Calculated properties

DFT-r2SCAN gives the (010) surface of Sn2Sb2SeTe4 [Cm] (12.2 Å film) an electron affinity χ of 4.0 eV.
HSEsol gives the (101̄0) surface plane of Mg₃Zn₂CdO₆ [P31m, No. 157] (10.0 Å thin film) an electron affinity χ of 3.6 eV.
HSEsol predicts that a sheet of Janus SnSSe [P3m1] (3 layers) (remark: doubtful) has an electron affinity χ of 5.7 eV.
PBE0@PBE gives a sheet of Bi2Sb2S3Te3 [Cm] (1 layer) (remark: doubtful) an electron affinity χ of 4.5 eV.
HSE03 gives the (010) surface of In3AlGaN2As3 [Cm] (5.8 Å film) an electron affinity χ of 4.2 eV.
DFT-HSE06 predicts that an atomically thin sheet of GeSb₂Se₂Te₂ [R3m, No. 160] (1-layer) (remark: doubtful) has an electron affinity χ of 5.4 eV.
DFT-PBE predicts that the (112̄0) surface plane of SrZn₂AsSb [P3m1, No. 156] (8.7 Å thin film) has an electron affinity χ of 3.1 eV.
In the lab, TiO2 (anatase, I41/amd) shows an electron affinity of 4.2 eV. DFT-PBE gives the (110) surface plane of anatase titania (8.0 Å thin film) an electron affinity χ of 4.3 eV.
In experiments on the (10-10) surface of GaN (P63mc), the electron affinity is 4.06 eV ((10-10) face, scanning tunnelling spectroscopy in vacuum). PBE+D3 gives the (101̄0) surface plane of hexagonal gallium(III) nitride (5.6 Å thin film) an electron affinity χ of 3.7 eV.
DFT (LDA) predicts that an atomically thin sheet of tetragonal LaOBiS₂ (N = 2 layers) has an electron affinity χ of 4.8 eV.
DFT-PBE predicts that a sheet of ScSb3Se2Te4 (remark: doubtful) has an electron affinity χ of 4.0 eV.
PBE0@PBE predicts that the (110) surface plane of HfSnS₄ [Imma, No. 74] (5.2 Å thin film) has an electron affinity χ of 4.1 eV.
DFT-PBEsol predicts that an atomically thin sheet of HfS₃ (hafnium trisulphide) has an electron affinity χ of 4.9 eV.
In the lab, InP (F-43m) shows an electron affinity of 4.35 eV. PBEsol+D3 predicts that the (11-20) surface of wurtzite InP [P63mc] (10.4 Å film) has an electron affinity χ of 4.2 eV.
PW91 predicts that the (100) surface plane of Si₃GeSn₂ [I4̄m2, No. 119] (8.3 Å film with H-terminated surfaces) has an electron affinity χ of 3.5 eV.
DFT-r2SCAN gives the (100) surface of Sc2AlN3 [C2/m] (13.8 Å film) an electron affinity χ of 3.2 eV.
r²SCAN+D3(BJ) gives an atomically thin sheet of rhombohedral tungsten disulphide (1-layer) an electron affinity χ of 3.9 eV.
DFT-PBE predicts that an atomically thin sheet of ordered Hf₀.₅Zr₀.₅Se₂ [C2/m, No. 12] (1-layer) has an electron affinity χ of 5.2 eV.
DFT (LDA) gives the (112̄0) surface plane of ordered Ga₀.₅Al₀.₅Sb₀.₂₅As₀.₇₅ [R3m, No. 160] (4.1 Å thin film) an electron affinity χ of 3.8 eV.
rSCAN gives the (010) surface plane of CsGeBr₂Cl [Cm, No. 8] (16.0 Å thin film) an electron affinity χ of 3.3 eV.
DFT-PBE gives the (10-10) surface of MgZnO2 [R-3m] (3.5 Å film) an electron affinity χ of 4.1 eV.
DFT-HSE06 predicts that the (010) surface plane of ordered Hf₀.₅Ti₀.₅O₂ [P2₁/m, No. 11] (3.6 Å thin film) has an electron affinity χ of 3.5 eV.
When Si3N4 (amorphous) is measured, the electron affinity is 2.1 eV. DFT-PBEsol gives the (0001) surface plane of β-trisilicon tetranitride (4.4 Å thin film) an electron affinity χ of 4.6 eV.
HSE06@PBE predicts that the (010) surface of SnGeO4 [Cmmm] (13.3 Å film) has an electron affinity χ of 6.6 eV.